We ran MACE-MPA-0 (machine-learned potential) on trigonal Cd1 O3 Zn2 [P3m1] (-1% biaxial strain parallel to (0001)) and found that its energy difference ΔE with respect to the unstrained lattice is 1.379 meV atom⁻¹ and its average of the two in-plane principal stresses (tension taken as positive) is -1.611 GPa.
We ran DFT-PBE on Ni3FeGaGe3 [Pmc21] and found that its cell parameter a is 3.832 angstrom, its unit-cell parameter b is 11.61 angstrom and its lattice parameter c is 4.923 angstrom.
When body-centered cubic Pd is calculated with GFN1-xTB (tight binding), the mean atomic volume is 15.8 Å³/atom. Experiment gives Pd (Fm-3m) a volume of 14.75 Å³/atom (diffraction).
When tetragonal Cr1 O4 V1 [P-42$_1$m] (+1.2% biaxial strain parallel to (100)) is calculated with DFT-PBE, the lattice parameter c is 5.819 angstrom, the mass density is 4.612 g cm⁻³, the ⟨d$_{NN}$⟩ is 1.896 angstrom, the shortest bond length from Cr to its first coordination sphere is 1.941 angstrom, the longest center-to-vertex distance in the Cr coordination polyhedron is 1.974 angstrom and the out-of-plane strain normal to (100) is -1.525 %.
We ran DFT-PBE on cubic Ca1 In1 [Pm-3m] and found that its mean atomic volume is 28.8 Å³/atom.
When a two-dimensional crystal of Bi1 Sb3 Se2 Te4 is calculated with DFT-PBE, the ΔH$_f$ is -0.21 eV atom⁻¹.
We ran DFT-PBE on PbTiS3 [Amm2] and found that its directionally averaged hole effective mass (harmonic mean) is 0.730 m_e.
When monoclinic Mo1 S2 Se6 W3 [Pm] (+1.5% strain applied along the [010] axis) is calculated with PBE+D3(BJ), the mean atomic volume is 19.4 Å³/atom.
We ran PBE+U on CsBe3NiF9 [P-6c2] and found that its calculated E$_{CBM}$ − E$_{VBM}$ over the mesh k-points only (may exceed the true E$_g$, taken as 0 if below 0.1 eV) is 6.28 eV.
We ran DFT-r2SCAN on Ag5CuSn2 [Pmm2] and found that its longest center-to-vertex distance in the Sn coordination polyhedron is 3.053 angstrom.
We ran PBE+D3(BJ) on rhombohedral Pb1 Sb2 Si1 [R3m] and found that its ΔH$_f$ is 0.30 eV atom⁻¹.
We ran DFT-r2SCAN on cementite (Fe3C) [Pnma] and found that its mass density is 7.722 g cm⁻³, its ⟨d$_{NN}$⟩ is 2.022 angstrom, its cell parameter a is 5.187 angstrom, its unit-cell parameter b is 6.526 angstrom, its lattice parameter c is 4.562 angstrom and its average distance from the Fe site to its 2 nearest neighbors is 2.031 angstrom. Experiment gives it a density of 7.69 g/cm³ (X-ray) and a = 5.084, b = 6.755, c = 4.516 Å (280 K, diffraction, on the paper's own axes).
When tetragonal ordered Hf$_{0.5}$Ti$_{0.5}$O$_2$ [I4$_1$md] (+0.75% biaxial strain parallel to (001)) is calculated with TPSS, the directionally averaged hole effective mass (harmonic mean) is 2.345 m_e, the energy difference ΔE with respect to the unstrained lattice is 1.158 meV atom⁻¹ and the average of the two in-plane principal stresses (tension taken as positive) is 2.627 GPa.
We ran DFT-PBEsol on a two-dimensional crystal of Bi1 I3 and found that its cell parameter a is 7.576 angstrom, its ⟨d$_{NN}$⟩ is 3.072 angstrom and its vertical height h between the lowest and highest atoms is 3.604 angstrom.
When a two-dimensional crystal of S2 V1 (using the TaS$_2$ cell parameters) is calculated with WC (remark: without LO-TO splitting), the top zone-centre optical mode is 367 cm⁻¹.
When AuCu3-type YIn3 [Pm-3m] is calculated with DFT-r2SCAN (remark: doubtful), the mean magnitude of the group velocity on the Fermi surface is 7.548 10⁵ m/s.